Calculated properties

Calculations on Cs2F6KRh in Fm-3m with r²SCAN+rVV10 yield a calculated band gap of 2.78 eV. With r²SCAN, we obtain for Ho3Mg3RhAu2 in P-62m (remark: 4f levels left out) a calculated band gap of 0.00 eV. Calculations on molybdenum ferrite (Fe2MoO4) in Imma with r²SCAN+U yield a calculated band gap of 0.81 eV. Measurements on HgSe (F-43m) find a band gap of 0.0 eV (zero-gap material). With HSE, we obtain for tiemannite (mercury selenide) a calculated band gap of 0.00 eV. With HSEsol, we obtain for BrClIn2 in Amm2 a calculated band gap of 1.23 eV. Calculations on CsGdI6Li2 in R-3 with GGA-PBE yield a calculated band gap of 1.44 eV. With GGA-PBE, we obtain for MnVO4 in C2/c a calculated band gap of 0.79 eV. As measured, SnS (Pnma) has a band gap of 1.01 eV (powder, diffuse reflectance spectroscopy). With HSE, we obtain for beta-tin monosulfide in Cmcm a calculated band gap of 0.64 eV. Calculations on Cs2NiO4 in Pnma with DD-r²SCANH with spin-orbit coupling yield a calculated band gap of 3.80 eV. With r²SCAN, we obtain for Ca2Fe3O8 in P-1 a calculated band gap of 0.75 eV. With r²SCAN, we obtain for Li2PtSi in F-43m a calculated band gap of 0.00 eV. With r²SCAN, we obtain for VRuP2 in P-3m1 (no spin) a calculated band gap of 0.00 eV.